Task: estimate the r²SCAN result for SrCuIO₆ (R3).
Answer: calculated least direct gap 1.35 eV

Task: estimate the r²SCAN result for Cd₂Al₂Te₅ (P1).
Answer: density 5.09 g/cm³ and cohesive energy 2.86 eV/atom

Q: What does r2SCAN+U give for U2O5(OH) (C2/m)?
A: The largest atomic moment is 0.82 μB, the magnetisation is 0.00 T and the lead of parallel spins over the best other order is -1 meV per magnetic atom.

Q: What does r2SCAN+U+rVV10 give for K₃Fe₅F₁₅ (Pbam) (remark: the magnetic order is undecided)?
A: The net moment is 0.26 μB/atom.

Q: What does r2SCAN+rVV10 give for CuIn5Po8 (P-42m)?
A: The density is 7.45 g/cm³, the energy above competing phases is 11 meV/atom, the cohesive energy is 2.86 eV/atom and the states at Fermi level is 0.01 per eV per atom.

Q: What does r²SCAN give for HfZrO₄ (Pc)?
A: The density is 8.20 g/cm³, the energy above competing phases is 19 meV/atom and the cohesive energy is 7.66 eV/atom.

Task: estimate the r2SCAN with independent particles and HSE06's gap, at 200 nm result for LiMg₂AlF₈ (P312) (gap: HSE06, wavelength: 200, thickness: 500).
Answer: refractive index at 200 nm, if that lies below the direct gap 1.42 and birefringence at 200 nm, if that lies below the direct gap 0.010

Task: estimate the GGA-PBE result for Hf₄Ni₇Sn₆ (Im3̄m).
Answer: energy of formation -0.31 eV/atom

Task: estimate the DFT-LDA result for ScTa₃C₄ (Pm3̄m).
Answer: energy of formation -0.77 eV/atom

Task: estimate the r2SCAN linear response, Monte Carlo result for CuCoMn₂Se₄ (I4̄) (transition: Curie).
Answer: Curie temperature by linear response 496 K

In experiments on AgF2 (orthorhombic, Pbca), the density is 5.942 g/cm³.
Task: estimate the r²SCAN result for AgF₂ (Pna2₁).
Answer: density 5.71 g/cm³, energy above competing phases 9 meV/atom and cohesive energy 2.86 eV/atom

Q: What does r²SCAN give for Th₂Rh₃Si₅ (Ibam)?
A: The calculated band gap is 0.00 eV.

Q: What does r2SCAN+U give for Cs₃NiO₂(O₂)₂ (C2/m)?
A: The net moment is 0.00 μB/atom.

Q: What does r2SCAN+U give for Ba₂LaUO₆ (Fm3̄m)?
A: The net moment is 0.00 μB/atom.

In experiments on CsYCdSe3 (Cmcm), the optical gap is 2.54 eV (for light along the 11.1 Å axis, at an unstated temperature, by optical absorption, on a single crystal).
Q: What does HSE give for CsYCdSe₃ (Cmcm)?
A: The calculated least direct gap is 3.14 eV.

Q: What does r²SCAN give for BaFeCu₂As₂ (Cmcm)?
A: The largest atomic moment is 2.91 μB, the magnetisation is 0.00 T, the size of the spin polarisation at Fermi level is 0.0 % and the lead of parallel spins over the best other order is -300 meV per magnetic atom.

Q: What does r2SCAN+rVV10 give for CsTl₄I₅ (I4/m)?
A: The energy of formation is -0.90 eV/atom.

Q: What does r2SCAN+rVV10 give for TeI₂ (P2₁/c)?
A: The energy of formation is -0.07 eV/atom.

Task: estimate the r2SCAN+rVV10 result for RbKGe₂Cl₆ (P2₁).
Answer: energy of formation -1.54 eV/atom

Q: What does r2SCAN+U give for FeMoF6 (R-3)?
A: The net moment is 0.25 μB/atom.

Q: What does GGA-PBE give for ZrWC2 (R-3m) (no spin)?
A: The volume is 11.5 Å³/atom.

Task: estimate the r2SCAN+rVV10 result for MgPt3O6 (Cmmm).
Answer: density 10.55 g/cm³, energy above competing phases -48 meV/atom and cohesive energy 4.90 eV/atom

Q: What does r2SCAN+rVV10 give for Tl₂InBr₃ (Cmcm)?
A: The energy of formation is -0.87 eV/atom.

As measured, ThGeO4 (I41/amd) has a density of 7.16 g/cm³ (zircon (β), X-ray density).
Task: estimate the r²SCAN result for zircon-type ThGeO₄.
Answer: density 7.09 g/cm³ and cohesive energy 6.55 eV/atom